{"compound": "CsAgO", "space_group": "I4/mmm, No. 139", "system": "at a pressure of 4 GPa", "method": "MACE-MPA-0 (machine-learned potential)", "volume per atom [Å^3/atom]": 24.7, "measured": "CsAgO (I4/mmm) at ambient pressure: volume = 26.96 Å³/atom (diffraction)"}
{"compound": "PbSb2O6-type strontium metaantimonate", "space_group": "P-31m, No. 162", "system": "ε_[0001] = -1%, uniaxial", "method": "PBE+D3(BJ)", "strain energy [meV per atom]": 0.363, "applied uniaxial stress (σ > 0 for tension) [GPa]": -0.768}
{"compound": "ordered Hf0.2Ti0.8N", "space_group": "I4/m, No. 87", "system": "ε_[100] = -2.4%, uniaxial", "method": "GGA-PBE", "c-axis length [angstrom]": 4.344, "density [g/cc]": 7.350, "avg. NN distance r_NN [angstrom]": 2.092, "minimum distance from N to its nearest neighbors [angstrom]": 2.059, "longest N–neighbour distance in the first coordination sphere [angstrom]": 2.193, "strain averaged over the two transverse directions [%]": 0.504}
{"compound": "colquiriite lithium calcium hexafluoroaluminate", "system": "under biaxial strain of +2% in the (0001) plane", "method": "PET-OMAD-S (machine-learned potential)", "volume per atom [Å^3/atom]": 11.9, "measured": "unstrained LiCaAlF6 (P-31c): volume = 11.63 Å³/atom (diffraction)"}
{"compound": "Ba3HfSn2O9", "space_group": "P4/mmm, No. 123", "method": "HSE06@PBE", "calculated bandgap energy [eV]": 3.27}
{"compound": "W6Mo", "space_group": "Fmmm, No. 69", "system": "biaxially strained by +2% in the (010) plane, cell otherwise fixed", "method": "GGA-PBEsol", "electronic density of states near the Fermi level (within about 0.2 eV) [states/eV per atom]": 0.507, "strain energy [meV per atom]": 26.75, "average in-plane stress (tensile positive) [GPa]": 13.22}
{"compound": "ordered In0.5Al0.5P", "space_group": "P-4m2, No. 115", "method": "MACE-MPA-0+D3(BJ) (machine-learned potential)", "Voigt–Reuss–Hill shear modulus [GPa]": 39.94, "Hill-averaged Young's modulus [GPa]": 104.7, "elastic modulus C11 [GPa]": 157.2, "elastic modulus C12 [GPa]": 44.54, "elastic modulus C13 [GPa]": 74.93, "elastic modulus C33 [GPa]": 125.9}
{"compound": "cadmium(II) telluride", "space_group": "P6_3/mmc, No. 194", "method": "r²SCAN", "volume per atom [Å^3/atom]": 28.5, "measured": "CdTe (F-43m): volume = 34.01 Å³/atom (diffraction)"}